Computed values

CdBi₂Se [P6₃/mmc] was studied in r2SCAN+rVV10, where its computed band gap equals 0.00 eV.

Within HSE06, LuBi₂O₄Cl [P4/mmm] is found to have a computed band gap of 2.45 eV.

Mg₃TeF₄ [P-4m2] was studied in r2SCAN+rVV10, where its computed band gap equals 1.76 eV.

Within HSE06, CsPbF3 [R3c] is found to have a computed band gap of 4.80 eV.

diantimony trioxide (Sb₂O₃) [Iba2] was studied in HSE06, where its computed band gap equals 2.95 eV. Measurements on Sb2O3 (Fd-3m) find an optical gap of 4.0 eV (roughly, for indirect transitions, at an unstated temperature, by optical measurements).

Within HSE06, Sn₂(SO₄)F₂ [P2] is found to have a computed band gap of 3.64 eV.

zinc telluride (ZnTe) [P6₄22] was studied in HSE06, where its computed band gap equals 1.33 eV. Measurements on ZnTe (phase not stated) find a band gap of 2.25 eV (direct, mainly room-temperature values).

Within HSE06, Tl₄Sn₃O₈ [P-3m1] is found to have a computed band gap of 3.04 eV.

Within PBEsol, CaGeN2 [I-42d] is found to have a computed band gap of 2.76 eV.

Within r2SCAN, CsYO₂ [I-42d] is found to have a computed band gap of 3.75 eV.

Within DD-r2SCANH with spin-orbit coupling, KYO₂ [R-3m] is found to have a computed band gap of 7.11 eV.

Ba₃Cu₂S₂F₄ [I4/mmm] was studied in HSE06, where its computed band gap equals 2.90 eV.

Within G0W0 with spin-orbit coupling, NaSbSe2 [R-3m] is found to have a computed band gap of 1.19 eV. Measurements on NaSbSe2 (Fm-3m) find a band gap of 1.3 eV (298 K, approximate).

2H-PbI2 [P-3m1] was studied in G0W0 with spin-orbit coupling, where its computed band gap equals 2.61 eV. Experiment gives it a band gap of 2.32 eV (298 K, direct).

Ta₃Te₃Se [P6₃/m] (no spin) was studied in r2SCAN+rVV10, where its computed band gap equals 0.00 eV.

Na₂Ba₂OTe₂ [I4/mmm] was studied in G0W0 with spin-orbit coupling, where its computed band gap equals 3.03 eV.